[r2SCAN+rVV10] LiAu2P [I41/amd, #141]: formation energy = -0.39 eV per atom
[r²SCAN] Na2S [P4/nmm, #129]: formation energy = -1.20 eV per atom; vs experiment: Na2S (cubic, Fm-3m): formation enthalpy -372 kJ/mol (298 K)
[r2SCAN+rVV10] FeCrO3 [R-3, #148]: formation energy = -2.10 eV per atom
[r²SCAN] Eu2Ru3IrAs4 [C222, #21]: formation energy = -0.78 eV per atom
[PBE] Ta6InSn [Pm-3]: formation energy = 0.06 eV per atom
[r²SCAN] MnIrSn [F-43m, #216]: formation energy = -0.33 eV per atom
[r²SCAN] LaRuIr2Si2 [Imma]: formation energy = -0.94 eV per atom
[r²SCAN] Gd2Ir3Si5 [Ibam, #72]: formation energy = -1.03 eV per atom
[r²SCAN] alpha-CsSO2F: formation energy = -1.92 eV per atom
[r2SCAN+rVV10] CsRu2P2 [I4/mmm, #139]: formation energy = -0.73 eV per atom
[PBE0] Li2BeOF2 [R3m, #160]: formation energy = -2.98 eV per atom
[r2SCAN+rVV10] TlTe [R3m, #160]: formation energy = -0.12 eV per atom; vs experiment: TlTe (I4/mcm): formation enthalpy -45 kJ/mol, or -0.233 eV per atom (at 298 K, by electromotive force measurements)
[HSE06] BiBO3 [P21/c, #14]: formation energy = -1.86 eV per atom
[r²SCAN] Li4BN2I [I41/amd, #141]: formation energy = -1.02 eV per atom
[r²SCAN] Th2Cu2ZnGe [Pmn21]: formation energy = -0.42 eV per atom
[r²SCAN] WRuB [Pmma, #51]: formation energy = -0.23 eV per atom
[PBE] SmN [Fm-3m, #225]: formation energy = -1.46 eV per atom; vs experiment: formation enthalpy -330 kJ/mol (rock salt)
[r²SCAN] CrH2 [Pnnm]: formation energy = 0.04 eV per atom
[PBE] Th3P4-type Ce3S4: formation energy = -2.04 eV per atom; vs experiment: formation enthalpy -395 kcal/mol (298 K)
[r2SCAN+rVV10] Ba2SrI6 [P-3, #147]: formation energy = -2.04 eV per atom
[r²SCAN] RbCuCl3 [P4/mbm, #127]: formation energy = -1.38 eV per atom
[r²SCAN] KCaBi [Pnma, #62]: formation energy = -0.88 eV per atom
[r2SCAN+rVV10] K3AsS3 [P213, #198]: formation energy = -1.13 eV per atom
[r2SCAN+U] Rb3VBr3Cl2 [P63/mcm]: formation energy = -1.79 eV per atom
[r²SCAN] TlCo2SbO6 [Cmcm, #63]: formation energy = -1.32 eV per atom
[r²SCAN] NaBeAlO3 [Cc]: formation energy = -2.83 eV per atom
[r2SCAN+rVV10] NaCu2NbS4 [Ama2]: formation energy = -0.86 eV per atom
[r²SCAN] NaV2O4 [P21/m, #11]: formation energy = -2.52 eV per atom
[r²SCAN] LiMg2AlS4 [Pmn21, #31]: formation energy = -1.56 eV per atom
[PBE] tetragonal Heusler Pt2MnGa: formation energy = -0.49 eV per atom
[r²SCAN] Ba2Fe3As4 [Ibam, #72]: formation energy = -0.69 eV per atom
[r²SCAN] CsNaSiF6 [P4/nmm]: formation energy = -3.33 eV per atom